Simulation summary

With LDA, we obtain for Pb₃SnSeTe₃ (R3m, rhombohedral) (remark: doubtful: the gap is so narrow that the bands may be inverted) an electron effective mass m* of 0.11 m_e.

With MACE-MPA-0 (machine-learned potential), we obtain for Mn4C2PSe (P-6m2) a bulk modulus of 89 GPa.

With MACE-MPA-0 (machine-learned potential), we obtain for CdPbSeTe (P4/nmm, tetragonal) (under 1 GPa) an average volume per atom of 29.7 Å3/atom.

With TM, we obtain for silicon-III (+1.5% uniaxial deformation along [110]) a strain-induced change in total energy of 2.031 meV atom⁻¹ and a uniaxial stress σ (positive in tension) of 2.442 GPa.

With LDA, we obtain for CdMgS₂ (I4̄2d, tetragonal) (remark: doubtful: it includes the strain energy of another functional's geometry) a formation energy from the elements of -1.09 eV/atom.

Calculations on SrBi2S4 (R-3m) (on the lattice of CaBi2S4) with r2SCAN+D3(BJ) yield a Hill-averaged shear modulus GH of 28.30 GPa, a polycrystalline Young's modulus (Hill) of 72.11 GPa, a C11 of 107.5 GPa, a C12 of 35.06 GPa and a C13 of 35.20 GPa.

Calculations on MgIrRuNiC (Pmmm, orthorhombic) with LDA yield a formation energy from the elements of -0.06 eV/atom.

Calculations on B₂CSe (I4̄2d, tetragonal) with SevenNet-0 (machine-learned potential) (remark: without LO-TO splitting) yield a highest-frequency Γ mode without LO–TO splitting of 871 cm⁻¹.

Calculations on NaSnSb (P63mc) with HSE06 yield a theoretical VBM–CBM gap of 0.16 eV.

Calculations on AlB₄NP₄ (R3m, rhombohedral) (under 5 GPa) with HISS yield an average volume per atom of 11.4 Å3/atom.

Calculations on NbMo₃Se₇Te (P3m1, trigonal) (under biaxial strain of -1% in the (0001) plane) with r2SCAN+D3(BJ) yield an a of 3.337 angstrom, a lattice parameter c of 26.17 angstrom, a density of 6.983 g cm⁻³, a nearest-neighbor distance averaged over all atoms of 2.554 angstrom, a minimum first-shell coordination distance d_min of Te of 2.700 angstrom and a longest Te bond length in the first coordination shell of 2.700 angstrom.

Calculations on Ta₂AlC MAX phase (P6₃/mmc, hexagonal) (under 15 GPa) with r2SCAN+SOC yield an average DOS within approximately ±0.2 eV of the Fermi level of 0.288 states/eV per atom.

Calculations on Li₂HgSiS₃Se (Cm, monoclinic) with HSE06 yield an electron effective mass m* of 0.24 m_e.

In the lab, KO3I (P1) shows a volume of 17.76 Å³/atom (diffraction). With PET-OMAD-S (machine-learned potential), we obtain for rhombohedral KO₃I (R3m, rhombohedral) an average volume per atom of 16.9 Å3/atom.

With PBEsol, we obtain for YAl₃B₄O₁₂ (R32, rhombohedral) (under 16 GPa) an electron effective mass m* of 1.66 m_e.

With r2SCAN, we obtain for CdPb₃S₃Se (Pmmm, orthorhombic) (same cell size and shape as MgPb₃S₃Se) a nearest-neighbor distance averaged over all atoms of 2.851 angstrom and a mean distance between the cadmium site and the 6 closest atoms of 2.841 angstrom.